Simulation summary

tetragonal BeGeN₂ in #122 by HSE03 → calculated smallest direct gap 4.312 eV [experiment: BeGeN2 (Pmc21): band gap = 4.9 eV (powder, diffuse reflectance)]
cooperite (platinum(II) sulfide), -0.75% biaxial strain in the (001) plane by HSE06@PBE → calculated smallest direct gap 1.548 eV [experiment: unstrained PtS (P42/mmc): band gap = 1.4 eV (powder, diffuse reflectance)]
trigonal In₄Ga₂Se₅S in #156, -2.4% uniaxial strain along [1-100] by HSE06+D3 → calculated smallest direct gap 1.504 eV
monoclinic SOI₂ in #14, at 1 GPa by LDA → calculated smallest direct gap 1.070 eV
CuPt-ordered InP₀.₅As₀.₅ by r2SCAN → calculated smallest direct gap 0.473 eV
trigonal magnesium orthosilicate (Mg₂SiO₄) in #164, -2.4% biaxial strain in the (0001) plane by PBEsol+D3(BJ) → calculated smallest direct gap 4.989 eV [experiment: unstrained Mg2SiO4 (forsterite, Pnma): band gap = 8.4 eV (single crystal)]
triclinic C₁₄H₁₄N₄O₄ in #2, +3% biaxial strain in the (100) plane by DD-PBE0 → calculated smallest direct gap 5.011 eV
V2MoO8 in Cmm2 by B3LYP → calculated smallest direct gap 2.846 eV